Calculated properties

According to r²SCAN, Li<sub>6</sub>Mg<sub>3</sub>N<sub>4</sub> (P3m1) has a volume of 10.3 A^3/atom.
According to r2SCAN+rVV10, RhZnSb (F-43m) has a volume of 18.5 A^3/atom.
According to r²SCAN, LiRu (Pm-3m) has a volume of 12.4 A^3/atom.
According to r²SCAN, KScH2O (P4/mmm) has a volume of 13.7 A^3/atom.
According to r²SCAN, ZrBeSi (P-6m2) (no spin) has a volume of 14.6 A^3/atom.
According to PBEsol, LiCuP (P4/nmm) has a volume of 13.6 A^3/atom.
According to r2SCAN+rVV10, NaInCl<sub>2</sub> (R-3m) has a volume of 26.0 A^3/atom.
At the r2SCAN+rVV10 level, Sr<sub>2</sub>SnSe<sub>3</sub> (P-3m1) shows a volume of 29.5 A^3/atom.
According to r2SCAN+rVV10, Pb2PoTe (R-3m) has a volume of 35.2 A^3/atom.
At the r2SCAN+rVV10 level, Ca<sub>3</sub>Zn<sub>2</sub>Ga<sub>2</sub> (C2/m) shows a volume of 23.0 A^3/atom.
At the r2SCAN+rVV10 level, KLaSiSe4 (P21) shows a volume of 28.7 A^3/atom.
According to r²SCAN, titanium dioxide (TiO<sub>2</sub>) (P2/m) has a volume of 10.7 A^3/atom. In the lab, TiO2 (P42/mnm) shows a volume of 10.39 Å³/atom (300 K, diffraction).
According to r²SCAN, SrNi<sub>4</sub>Ge<sub>4</sub> (I4/m) has a volume of 16.1 A^3/atom.
According to r2SCAN+rVV10, NaAgTe (P6<sub>3</sub>mc) has a volume of 24.4 A^3/atom.
At the r2SCAN+rVV10 level, BeAs (F-43m) shows a volume of 17.0 A^3/atom.
At the r2SCAN+rVV10 level, KSn<sub>3</sub>SbTe<sub>5</sub> (R3m) shows a volume of 33.3 A^3/atom.